According to M11-L, KYS2 (space group P-3m1) (on the lattice of KBiS2) has a calculated smallest direct gap of 2.884 eV.
At the SevenNet-0+D3(BJ) (machine-learned potential) level, Li2Al2Se3Te (space group C2) shows a bulk modulus of 37 GPa.
According to r²SCAN+D3(BJ)-ATM, Ba2CuO2F (space group R-3m) (+1% biaxial strain in the (0001) plane) has an energy relative to the unstrained cell of 0.840 meV/atom and a mean in-plane stress, positive in tension of 0.620 GPa.
At the HSE06+D3(BJ) level, ZrSn3S8 (space group R-3m) shows a calculated band gap of 1.22 eV.
At the DFT-PBEsol level, Au2HPS4 (space group P1) (+3% biaxial strain in the (001) plane) shows a volume of 22.7 Å³/atom.
According to DFT-HSE06, Ga2Al4N3As3 (space group Pmm2) (remark: doubtful) has a calculated band gap of 0.30 eV.
According to rVV10, laitakarite (Bi4Se3) has a volume of 31.9 Å³/atom. In experiments on it, the volume is 30.08 Å³/atom (diffraction).
At the DFT-r2SCAN level, Y3Se2SF3 (space group R32) shows a lowest optical phonon at the zone centre (negative if imaginary) of 114.0 cm⁻¹, a mean electronic relative permittivity of 5.699 and a long-wavelength refractive index (mean over directions) of 2.387.
At the DFT-r2SCAN level, Zn2Y (space group P6/mmm) shows an energy of formation of -0.45 eV/atom. As measured, Zn2Y (Imma) has a formation enthalpy of -143.8 kJ/mol, or -0.4968 eV/atom (powder, 298 K, zinc vapour pressure by dew point).
According to rVV10, MoTeS4 (space group P2/m) (+1% biaxial strain in the (100) plane) (remark: doubtful: it relaxed to a cell whose proportions differ from the given one's by over 8%) has a lowest optical phonon at the zone centre (negative if imaginary) of 76.07 cm⁻¹.
According to SevenNet-0 (machine-learned potential), Lu3Cu2AgO6 (space group C2/m) has a shear modulus (Hill average) of 27.47 GPa, a Young's modulus (Hill average) of 76.26 GPa, a highest zone-centre vibration of the computed cell of 651.8 cm⁻¹, an energy of mixing from LuCuO2 and LuAgO2 in the R-3m structure of 15.09 meV/atom, a Poisson's ratio (Hill average) of 0.388 and a longitudinal speed of sound in a polycrystal of 4.364 km/s.
At the DFT-PBEsol level, InSb2 (space group P-3m1) shows a resistivity from phonons at 300 K (in the basal plane) of 18.56 μΩ cm, a resistivity from phonons at 300 K (along c) of 15.37 μΩ cm, an electron-phonon coupling constant λ of 1.089 and an electrons' mean free path at 300 K of 5.551 nm.